Calculated properties

MACE-MPA-0 (machine-learned potential) run on AgH2AlCO5 (Imma) (remark: without LO-TO splitting) finished: highest zone-center phonon = 3331 cm-1
DFT-LDA run on MgGeO2 (C2/m) (remark: doubtful: it relaxed to a cell whose proportions differ from the given one's by over 8%) finished: electron effective mass = 0.63 m_e
GGA-PBE run on Dy3Pd2Ni (P2_1/m) finished: lattice constant a = 5.531 Å, lattice constant b = 4.468 Å, lattice constant c = 10.55 Å, β of the conventional cell = 97.10 °
GGA-PBEsol run on Li2PdSe2 (Immm) (remark: doubtful: the gap is so narrow that the bands may be inverted) finished: electron effective mass = 0.28 m_e
GGA-PBE run on Y3CoAu5 (R-3) finished: largest spin moment on one atom = 1.650 μB
GGA-PBEsol run on ordered KCl0.5Br0.5 (R-3m), -3% equibiaxial strain in (0001), other strain components zero finished: mean in-plane stress, positive in tension = -1.346 GPa
GGA-PBE run on TiWO5 (Pmn2_1), uniaxial [010] strain of -2% finished: volume = 13.4 Å³/atom
HSE06@PBE run on CsPbCl2I (Pmmm) finished: calculated band gap = 3.41 eV
GGA-PBEsol run on In2PAs (P-4m2), +3.6% shear strain between [110] and [001] finished: lowest optical phonon at the zone centre (negative if imaginary) = 55.75 cm⁻¹
DFT-LDA run on Ge2ZrTiO6 (P4mm) finished: volume = 12.5 Å³/atom
SCC-DFTB (tight binding) run on elemental silicon-III (remark: without LO-TO splitting) finished: highest zone-center phonon = 468 cm-1 [lab value: Si (Fd-3m): highest zone-centre phonon = 520 cm⁻¹ (Raman scattering)]
optB88-vdW run on NiAs-type PtBi (P63/mmc) finished: volume = 24.5 Å³/atom [lab value: volume = 22.13 Å³/atom (diffraction)]
r²SCAN run on Ni2Ge (dinickel germanide) (P6_3/mmc), at p = 3 GPa finished: change in volume = -1.469 %
GGA-PBEsol run on VS (Fm-3m) (remark: not the ground state) finished: volume = 14.0 Å³/atom [lab value: VS (P63/mmc): volume = 14.21 Å³/atom (diffraction)]
GGA-PBE run on PbSnNSb (P3m1), on the lattice of PbZrNSb finished: density of states within about 0.2 eV of the Fermi level = 0.338 states/eV per atom, mean Fermi velocity = 9.449 10⁵ m/s
GGA-PBE run on Pt3Pd5Ge8 (Pm) finished: lattice constant a = 5.812 Å, lattice constant b = 3.679 Å, lattice constant c = 12.51 Å, density = 10.54 g/cm³, mean distance to the nearest neighbour = 2.516 Å, β of the conventional cell = 90.04 °
GGA-PBEsol run on Mn2CoNi (Fm-3m), at p = 6 GPa finished: volume = 11.2 Å³/atom
GGA-PBEsol run on Cu2CoMnO4 (I-4m2), (001) plane strained biaxially by +0.5% (remark: doubtful) finished: density of states within about 0.2 eV of the Fermi level = 0.440 states/eV per atom, spin polarisation near the Fermi level = 31.30 %
PBE0@PBE run on RbSbF6 (rubidium hexafluoroantimonate) (R-3), (10-10) plane strained biaxially by +2.4% finished: calculated smallest direct gap = 8.242 eV
GGA-PBE run on α-cristobalite-like carbon dioxide, at p = 4 GPa finished: calculated band gap = 6.65 eV
GGA-PBEsol run on ordered NiSi0.25Ge0.75 (Pm), (010) plane strained biaxially by +3% finished: density of states within about 0.2 eV of the Fermi level = 0.355 states/eV per atom
SevenNet-l3i5 (machine-learned potential) run on ordered Hg0.5Zn0.5Se (P3m1) finished: elastic constant C44 = 13.62 GPa, Poisson's ratio (Hill average) = 0.351, longitudinal speed of sound in a polycrystal = 3.275 km/s, transverse speed of sound in a polycrystal = 1.568 km/s, elastic Debye temperature = 174.7 K
PBE+SOC run on pyrite-type iridium(IV) oxide (remark: doubtful) finished: density of states within about 0.4 eV of the Fermi level = 0.587 states/eV per atom
GGA-PBEsol run on Mg2ZrTiO6 (I4mm) finished: calculated band gap = 2.88 eV